Calculated properties

ordered Hf$_{0.75}$Ti$_{0.25}$O$_{2}$ (P$\bar{4}$m2) by GGA-PBEsol -> calculated direct gap E$_{g}$,dir 2.341 eV
SnSSe (P6$_{3}$mc), -0.8% (0001) biaxial strain by B3PW91 -> calculated direct gap E$_{g}$,dir 2.020 eV
ScYN$_{2}$ (scandium yttrium nitride) (R$\bar{3}$m) by HSE -> calculated direct gap E$_{g}$,dir 1.703 eV
CdSiCS (P3m1), under uniaxial strain of -1.5% in the [0001] direction, other dimensions fixed by HSE -> calculated direct gap E$_{g}$,dir 2.183 eV
LiNbO$_{3}$ (lithium niobium oxide) (P4mm) by HSE -> calculated direct gap E$_{g}$,dir 4.128 eV [observed: LiNbO3 (R3c): smallest direct gap 4.3 eV (single crystal, 298 K, direct transition)]
ordered Mg$_{0.5}$Zn$_{0.5}$O (P$\bar{4}$m2) by PBE+D3(BJ) -> calculated direct gap E$_{g}$,dir 1.821 eV [observed: Mg0.5Zn0.5O (alloy, P63mc): band gap 4.5 eV (film)]
Cd$_{3}$Se$_{2}$Te (Cmc2$_{1}$), under uniaxial strain of -1.2% in the [100] direction by HSE06@PBE -> calculated direct gap E$_{g}$,dir 1.426 eV
BaFCl (P4/nmm) by HSE06@PBE -> calculated direct gap E$_{g}$,dir 6.814 eV
LaAgZnAs2 (P3m1), +5.4% shear strain between [1-100] and [0001] by HSE06@PBE -> calculated direct gap E$_{g}$,dir 0.881 eV
BaSrTi2O6 (Fm-3m) by PW91 -> calculated direct gap E$_{g}$,dir 1.737 eV [observed: BaSrTi2O6 (alloy, Pm-3m): smallest direct gap 3.96 eV (film, optical transmittance)]
beta-tridymite SiO2 (P63/mmc), +2.4% uniaxial strain along [11-20] by PBE0@PBE -> calculated direct gap E$_{g}$,dir 7.911 eV [observed: unstrained SiO2 (P42/mnm): optical gap 8.75 eV (single crystal, 290 K, optical absorption threshold)]
Mg$_{2}$CdZn$_{3}$Te$_{6}$ (magnesium cadmium zinc telluride) (P3m1) by GGA-PBEsol -> calculated direct gap E$_{g}$,dir 1.025 eV
GaTe (gallium telluride), sheet by HSE06@PBE -> calculated direct gap E$_{g}$,dir 2.725 eV
TiPtSi (titanium platinum silicide) (F$\bar{4}$3m), under uniaxial strain of -1% in the [001] direction by GW (G0W0 from PBEsol) -> calculated direct gap E$_{g}$,dir 2.282 eV
Li$_{4}$CaN$_{2}$ (lithium calcium nitride) (I4$_{1}$/amd), +1.2% (001) biaxial strain by GGA-PBEsol -> calculated direct gap E$_{g}$,dir 1.517 eV
NaNbO3 (Pm-3m) by GW (G0W0 from PBE) -> calculated direct gap E$_{g}$,dir 3.482 eV [observed: NaNbO3 (Pbcm): smallest direct gap 4.45 eV (295 K, spectroscopic ellipsometry)]
cubic CsPbBr$_{3}$ (Pm$\bar{3}$m) by LDA -> calculated direct gap E$_{g}$,dir 1.400 eV
GeHf$_{5}$N$_{8}$ (Pm) by PW91 -> calculated direct gap E$_{g}$,dir 1.342 eV
cinnabar HgTe by PBE+D3 -> calculated direct gap E$_{g}$,dir 0.722 eV [observed: HgTe (zincblende, F-43m): band gap 0.0 eV (298 K, zero-gap, direct)]
ordered In$_{0.5}$Ga$_{0.5}$Se (R3m) by PBE0@PBE (remark: doubtful: the step to a band edge, which was taken from another method's bands, may not hold here) -> calculated direct gap E$_{g}$,dir 1.230 eV
LaOCl (P4/nmm) by HSE -> calculated direct gap E$_{g}$,dir 5.592 eV
cubic BaZrO$_{3}$ (Pm$\bar{3}$m), +3% (001) biaxial strain by GW (G0W0 from PBE) -> calculated direct gap E$_{g}$,dir 4.577 eV [observed: unstrained BaZrO3 (cubic perovskite, Pm-3m): smallest direct gap 4.89 eV (UV-visible transmittance)]
Na4H3F (P4/mmm), +0.75% shear strain between [110] and [001] by GGA-PBEsol -> calculated direct gap E$_{g}$,dir 4.556 eV
CdCl2 (R-3m) by HSE -> calculated direct gap E$_{g}$,dir 5.016 eV [observed: band gap 6.4 eV (single crystal, near-normal-incidence reflectance)]
CdI2-type HfS$_{2}$ by LDA -> calculated direct gap E$_{g}$,dir 1.650 eV
hexagonal GeO$_{2}$, -2% (10$\bar{1}$0) biaxial strain by GGA-PBE -> calculated direct gap E$_{g}$,dir 3.278 eV [observed: unstrained GeO2 (hexagonal, quartz type, P3121): band gap 6.6 eV]
Al8PAs6Sb (Pmm2) by PBE+D3(BJ) -> calculated direct gap E$_{g}$,dir 0.979 eV
Sr$_{2}$BiNbO$_{6}$ (strontium bismuth niobium oxide) (Pmm2) by HSE06@PBE -> calculated direct gap E$_{g}$,dir 3.324 eV
CdSnO$_{2}$ (cadmium tin oxide) (P4mm) by PBEsol+D3(BJ) -> calculated direct gap E$_{g}$,dir 1.040 eV
YScInN$_{3}$ (yttrium scandium indium nitride) (I4mm) by r²SCAN -> calculated direct gap E$_{g}$,dir 1.076 eV
Ca$_{2}$ZnN$_{2}$ (calcium zinc nitride) (I4/mmm) by HSE -> calculated direct gap E$_{g}$,dir 1.989 eV [observed: smallest direct gap 1.9 eV (crystalline Ca2ZnN2, powder)]
InAlPSb (Pmm2) by HSE -> calculated direct gap E$_{g}$,dir 0.822 eV